DFT results

CdSe (cadmium selenide), slab cut parallel to the (10-10) plane, roughly 11 angstroms thick by DFT-PBEsol → VBM depth below vacuum 5.66 eV
intermetallic LuIn3 (space group Pm-3m, no. 221), zirconium substitutional on lutetium (Zr_Lu), 1 out of 8 by DFT (LDA) → near-Fermi-level density of states (DOS, window half-width ≈ 0.4 eV) 0.374 states/eV per atom
TaS2 (space group R-3m), sheet, 3 layers by vdW-DF2 → E_vac − EF 5.49 eV [experiment: TaS2 (P63/mmc): work function 5.6 eV]
B2O3 (space group R-3c, no. 167), atomically thin sheet, 1 ML by SCAN → calculated minimum vertical band gap 6.782 eV
K4Cl3Br (space group R-3m, no. 166), calcium substitutional on potassium (Ca_K) (next to 6 Cl), +1% (0001) biaxial strain ({111} of the parent cubic lattice), 1 out of 16 replaced by DFT-PBEsol (remark: doubtful) → substitutional energy 1.07 eV
Hf3S4 (space group C2/m), (001) surface, 11.2 Å film by DFT-PBE → E_vac − EF 3.58 eV
ZrSnSe4 (zirconium tin selenide) (space group P2/m, no. 10), atomically thin sheet, 1 ML by DFT (LDA) → E_vac − EF 6.05 eV
Sn3SeTe2 (space group P-3m1, no. 164), antimony substitutional on selenium (Sb_Se), -0.75% (0001) biaxial strain ({111} of the parent cubic lattice), 1 out of 4 replaced by DFT-PBEsol → unit cell dimension a 4.341 Å, c 10.80 Å, average of the 6 shortest interatomic distances from the doping site 3.022 Å, ΔV_atom/V_atom 0.500 %
Ti2CN (space group P4/mmm, no. 123), (110) facet, 10.6 Å slab by DFT-PBE → E_vac − EF 3.42 eV
NaBaP (sodium barium phosphide) (space group P-62m, no. 189) by DFT-r2SCAN → mean atomic volume 28.5 Å³ per atom [experiment: volume 28.37 Å³/atom (diffraction)]
omega-phase Zr, (0001) facet, 11.4 Å slab by DFT-PBEsol → specific surface energy 2.21 J m⁻² [experiment: Zr (α (hcp), P63/mmc): mean surface energy 1.9 J/m²]
HfTiN2 (hafnium titanium nitride) (space group C2/m, no. 12), (010) facet, 4.6 Å slab by DFT-r2SCAN (remark: doubtful: it includes the strain energy of another functional's geometry) → specific surface energy 3.08 J m⁻²
BaCaCu4O4 (barium calcium copper oxide) (space group I-4m2, no. 119) by DFT-PBE (remark: doubtful) → hole effective mass (harmonic mean over directions) 4.318 mₑ
In2AlAs3 (indium aluminum arsenide) (space group Imm2, no. 44), (010) facet, 12.6 Å slab by WC (remark: doubtful: it includes the strain energy of another functional's geometry) → specific surface energy 0.57 J m⁻²
CdI2-type FeBr2 (space group P-3m1), Ag substituting for Fe, 11.1% Ag by rev-vdW-DF2 → unit cell dimension a 3.717 Å, c 6.222 Å, average of the 6 shortest interatomic distances from the doping site 2.774 Å, ΔV_atom/V_atom 2.501 %
YNbO4 (space group P2/c), Ti substituting for Y, 1 in 4 by DFT-r2SCAN → total spin magnetic moment of the cell 1 μB
HgCdSe2 (mercury cadmium selenide) (space group P3m1, no. 156), (11-20) facet, 4.4 Å slab by DFT-PBE → calculated minimum vertical band gap 1.714 eV
ThCr2Si2-type BaRu2As2 (space group I4/mmm), (101) surface, 3.9 Å film by DFT-PBEsol → conduction band minimum below the vacuum level 4.24 eV
intermetallic Au2Cu (space group P-3m1, no. 164), (0001) facet, 20.1 Å slab by DFT-r2SCAN → near-Fermi-level density of states (DOS, window half-width ≈ 0.2 eV) 0.271 states/eV per atom
alpha-quartz GeO2, (10-11) facet, 10.5 Å slab by DFT-r2SCAN → VBM depth below vacuum 7.95 eV
Ba3P4 (barium phosphide) (space group Fdd2, no. 43), (010) facet, 4.6 Å slab by PBE+D4 → conduction band minimum below the vacuum level 1.65 eV
SnGe3 (tin germanide) (space group Pmn2_1, no. 31) by DFT-PBE → ΔHf 0.04 eV/atom
AuCu3-type LuGa3 by rSCAN (remark: doubtful: the k-mesh, or the interpolation on it, may be too coarse) → near-Fermi-level density of states (DOS, window half-width ≈ 0.4 eV) 0.331 states/eV per atom
In5Al3P4As4 (space group P1, no. 1), cadmium substitutional on indium (Cd_In) (site 2 of 5), 1 out of 10 by PET-OMat-S (machine-learned potential) → substitutional energy 0.59 eV